DFT results

At the HSE06 level, Ga6P2AsSb3 [P3m1, No. 156] ((0001)-plane biaxial strain: +2%) shows a cell volume per atom of 25.6 Å^3/atom.

According to EAM (force field), Au [I4/mmm, No. 139] has a cell volume per atom of 17.2 Å^3/atom. Measurements on Au (Fm-3m) find a volume of 16.88 Å³/atom (293 K, diffraction).

At the PBEsol level, AcAgTeO6 [P312, No. 149] shows a cell volume per atom of 14.9 Å^3/atom.

At the HISS level, HfPdCu [I4mm, No. 107] ((110)-plane biaxial strain: -1.5%) shows a cell volume per atom of 15.7 Å^3/atom.

At the PBEsol level, ordered K0.5Na0.5Zn0.5Cd0.5Sb0.5P0.5 [P3m1, No. 156] shows a cell volume per atom of 26.1 Å^3/atom.

At the r2SCAN+D3(BJ) level, P2O3 [R3m, No. 160] shows a cell volume per atom of 16.9 Å^3/atom. Experimentally, P2O3 (P21/m) has a volume of 16.60 Å³/atom (diffraction).

According to PBEsol, Sb2InSe4Cl [C2/m] has a cell volume per atom of 25.5 Å^3/atom.

According to WC, Li2AgIn [F-43m, No. 216] has a cell volume per atom of 17.1 Å^3/atom. When it is measured, the volume is 17.74 Å³/atom (diffraction).

At the PET-OMAD-S (machine-learned potential) level, Sc4Bi3Se [Cmmm, No. 65] shows a cell volume per atom of 24.6 Å^3/atom.

At the r2SCAN level, CdBH5 [C2/c, No. 15] shows a cell volume per atom of 10.1 Å^3/atom.

According to PBEsol, Pd5Ag2Cu2Sn3 [Imm2, No. 44] (uniaxially strained by +1.2% along [001]) has a cell volume per atom of 16.0 Å^3/atom.

At the r2SCAN level, Hf2ZrNi4P4 [I-42m, No. 121] shows a cell volume per atom of 14.8 Å^3/atom.

At the r2SCAN level, KFeSe2 [C2/c, No. 15] ((001)-plane biaxial strain: -0.75%) shows a cell volume per atom of 27.7 Å^3/atom.

According to r2SCAN, Al8As7Sb [I-42m] has a cell volume per atom of 23.6 Å^3/atom.

According to HSE06, SnSe [I4/m, No. 87] ((001)-plane biaxial strain: +1.6%) has a cell volume per atom of 35.5 Å^3/atom. Measurements on unstrained SnSe (Fm-3m) find a volume of 27.27 Å³/atom (diffraction).

At the PBEsol level, ordered BaAl1.5Ga0.5O4 [P3, No. 143] shows a cell volume per atom of 15.0 Å^3/atom.

At the SevenNet-l3i5 (machine-learned potential) level, CoNi4 [R-3m, No. 166] (uniaxially strained by +2.4% along [0001]) shows a cell volume per atom of 10.9 Å^3/atom.

At the rVV10 level, CaH2S2 [P-3m1, No. 164] shows a cell volume per atom of 19.1 Å^3/atom.

According to HSEsol, AuPd4In [Cmmm, No. 65] has a cell volume per atom of 15.6 Å^3/atom.

According to PBEsol, HgSiSe [P3m1, No. 156] (at a pressure of 3 GPa) has a cell volume per atom of 20.4 Å^3/atom.

At the SevenNet-l3i5 (machine-learned potential) level, In2S2Te [Immm, No. 71] shows a cell volume per atom of 28.7 Å^3/atom.

According to PBEsol, Sr2Mg2ZnHg3Si4 [Pm] has a cell volume per atom of 21.3 Å^3/atom.

At the MEAM (force field) level, V [Im-3m, No. 229] (uniaxially strained by +1.5% along [111]) shows a cell volume per atom of 13.6 Å^3/atom. In experiments on unstrained V (Im-3m), the volume is 13.73 Å³/atom (diffraction).

According to vdW-DF2, Fe3Co4Pt3 [P3m1, No. 156] has a cell volume per atom of 14.1 Å^3/atom.

At the MACE-MPA-0 (machine-learned potential) level, Cu2ZnGaTe4 [Aem2, No. 39] shows a cell volume per atom of 28.2 Å^3/atom.

According to HSE06, Zn7Cu [Fmmm] has a cell volume per atom of 14.6 Å^3/atom.

According to BEEF-vdW, CrCo2CuN [P4/mmm, No. 123] has a cell volume per atom of 10.8 Å^3/atom.

At the PBEsol level, InGa6P7 [I-4m2, No. 119] ((110)-plane biaxial strain: -1%) shows a cell volume per atom of 20.6 Å^3/atom.

At the PBEsol level, PtAsS [P213] shows a cell volume per atom of 17.5 Å^3/atom.

According to MACE-MPA-0 (machine-learned potential), ZrNbGe [I4/mmm, No. 139] has a cell volume per atom of 18.8 Å^3/atom.

At the PET-OMat-S (machine-learned potential) level, Ti3RuZn2 [P4/mmm, No. 123] shows a cell volume per atom of 15.2 Å^3/atom.

At the r2SCAN level, K2Ti4O9 [C2/m, No. 12] shows a cell volume per atom of 13.3 Å^3/atom.